Calculated properties

crystal & symmetry & case & expt. & functional & remark & result \\
\hline
PtMnAs & F-43m, #216 & - & - & PET-OMat-S (machine-learned potential) & - & K0 113 GPa \\
CsCl-type ZnTi & - & initial space group: Pmma & - & r2SCAN & - & atomic volume 15 Å^3/atom \\
cubic lanthanum orthochromite & - & - & volume = 11.86 Å³/atom (diffraction) & PBEsol & not the ground state & atomic volume 11 Å^3/atom \\
TaVC2 & P-6, #174 & - & - & MACE-MPA-0 (machine-learned potential) & - & atomic volume 11 Å^3/atom \\
SnPb2S3 & P-3m1, #164 & - & - & PET-OMat-S (machine-learned potential) & - & K0 54 GPa \\
Ir2Pb2O5 & P4/mmm, #123 & - & - & PBE & doubtful: it includes the strain energy of another functional's geometry & E_form -0.6 eV/atom \\
tripotassium hexafluorocobaltate & Fm-3m, #225 & +1.5% isotropic strain within the (001) plane & - & PBEsol & - & net magnetic moment μ 0.4 μ_B/atom \\
InBP2 & R3m, #160 & -1.5% isotropic strain within the (10-10) plane & - & PBE & - & atomic volume 18 Å^3/atom \\
tantalum diboride & P63/mmc, #194 & - & - & r²SCAN+rVV10 & - & minimum optical phonon frequency ω_min at the Γ point (imaginary modes negative) 93.67 cm⁻¹ \\
T′-lanthanum copper oxide & - & [100] axis strained uniaxially by +1.5% & unstrained La2CuO4 (Cmce): volume = 13.63 Å³/atom (diffraction) & PET-OMAD-S (machine-learned potential) & - & atomic volume 14 Å^3/atom \\
Ni2MnIn & P4/mmm & - & Ni2MnIn (Fm-3m): saturation moment per atom = 1.1 μB & PBEsol & - & net magnetic moment μ 1.0 μ_B/atom \\
zinc tin trioxide & C2/m, #12 & under 1.5 GPa & - & rigid-ion Morse (force field) & - & atomic volume 12 Å^3/atom \\
InAlPAs & P3m1 & - & - & PET-OMAD-S (machine-learned potential) & - & minimum optical phonon frequency ω_min at the Γ point (imaginary modes negative) 62.30 cm⁻¹ \\
Sb2Te3 & - & sheet, +0.5% biaxial strain in its plane & - & PBE+D3(BJ) & - & electron affinity 4.2 eV \\
CoIrMn2 & C2/m, #12 & under 7.5 GPa & - & WC & not the ground state & calculated energy gap 0.0 eV \\
In2GaAlAs3P & Cm & +2.4% biaxial strain in the (001) plane & - & r2SCAN & - & conduction-band effective mass 0.06 m0 \\
ScInO3 & R32 & +3% biaxial strain in the (0001) plane, other dimensions held & - & mBJ & - & mh* (harmonic average over directions) 1.832 m0 \\
TiSnPb2O6 & P4mm, #99 & [110] axis strained uniaxially by +2.4% & - & PBE & - & atomic volume 14 Å^3/atom \\
In2TeSe & - & 2D slab, under an in-plane biaxial strain of -1.5% & - & PBEsol & - & average nearest-neighbor distance 2.722 angstrom; thickness d from the bottommost to the topmost atom 5.508 angstrom; minimum first-shell distance around Te 2.794 angstrom; first-shell Te bond distance (max.) 2.794 angstrom \\
HfV2CN2 & I4/mmm, #139 & - & - & PET-OMat-S (machine-learned potential) & without LO-TO splitting & ω_max(Γ) 654 cm⁻¹ \\
GaInN2 & P3m1, #156 & [1-100] axis strained uniaxially by -3% & - & GFN1-xTB (tight binding) & - & strain energy Es 4.452 meV per atom; longitudinal stress in uniaxial tension (+) or compression (−) -3.185 GPa \\
Fe2Sr2OS2F2 & I4/mmm, #139 & - & volume = 16.32 Å³/atom (293 K, diffraction) & PBEsol & - & atomic volume 15 Å^3/atom \\
Mo2W2S7Se & Pm, #6 & - & - & LDA & - & calculated energy gap 0.8 eV \\
In2AlAsSb2 & P3m1 & - & - & PBE & - & DOS within ~0.2 eV of EF 0.043 states/eV per atom \\
W3MoSe6Te2 & Pmm2 & +1.8% shear strain between [010] and [001] & - & PBE0 & - & calculated minimum direct band gap 2.119 eV \\
HgCs2Se & Pm-3m, #221 & - & - & MACE-MPA-0 (machine-learned potential) & - & E_form -0.7 eV/atom \\
hcp elemental magnesium & P63/mmc, #194 & -2.4% isotropic strain within the (11-20) plane & - & MEAM (force field) & - & strain energy Es 5.825 meV per atom; ⟨σ∥⟩ (tension positive) -1.677 GPa \\
HgZn3SeTe3 & R3m, #160 & - & - & Stillinger-Weber (force field) & - & atomic volume 28 Å^3/atom \\
Fe4MoBSi & Cmc21, #36 & - & - & PBE & - & net magnetic moment μ 0.9 μ_B/atom \\
Ta3NbC2N2 & P3m1 & +1% uniaxial strain along [0001] & - & PBE & - & atomic volume 14 Å^3/atom \\
Pd2Co5SiGe3 & P-6m2, #187 & under 6 GPa & - & PBE & - & DOS within ~0.4 eV of EF 0.829 states/eV per atom; spin polarization near the Fermi level -30.34 %; max. atomic spin moment ms 1.070 μ_B \\
cubic antiperovskite SnCa3O & - & -0.75% isotropic strain within the (001) plane & - & optB86b-vdW & - & minimum optical phonon frequency ω_min at the Γ point (imaginary modes negative) 117.9 cm⁻¹ \\